## Co3Cu3Sn2 (R-3m)
MACE-MPA-0 (machine-learned potential) results
ΔEf: 0.1 eV atom⁻¹

## monoclinic MnSb₂S₄, +1.5% biaxial strain in the (001) plane
r²SCAN+rVV10 results
unit cell dimension a: 12.76 Å
lattice parameter b: 3.859 Å
cell parameter along the c axis: 14.85 Å
density: 4.266 g/cm3
average nearest-neighbor distance ⟨dNN⟩: 2.502 Å
shortest Mn nearest-neighbour distance: 2.485 Å
experiment: MnSb2S4 (C2/m): a = 12.747, b = 3.799, c = 15.106 Å (single crystal, single-crystal X-ray diffraction, on the paper's own axes); unstrained MnSb2S4 (Pnma): density 4.512 g/cm³ (single crystal, 295 K, X-ray density, single-crystal X-ray diffraction)

## Sr₂Ca₂As₂O (#44)
GGA-PBEsol results
harmonic average of the effective mass of holes over crystal directions: 0.312 m0
arithmetic mean of the Voigt and Reuss shear moduli: 34.33 GPa
Young's modulus E in the Hill approximation: 84.67 GPa

## CdV2P2O10 (Fdd2)
r2SCAN meta-GGA results
maximum local spin moment: 1.080 μ_B

## Sn2VSiGe4 (Pm), on the lattice of Sn2PbSiGe4
DFT-LDA results
calculated energy gap: 0.0 eV

## Y₂InGaO₆ (#187), at 3 GPa
GGA-PBE results
change in cell volume: -1.908 %

## HfMoSe5 (I4mm)
r2SCAN meta-GGA results
calculated energy gap: 0.0 eV

## ordered Sn₀.₅Si₀.₅O₂ (#65)
PBEsol+U results
calculated Eg^dir: 2.089 eV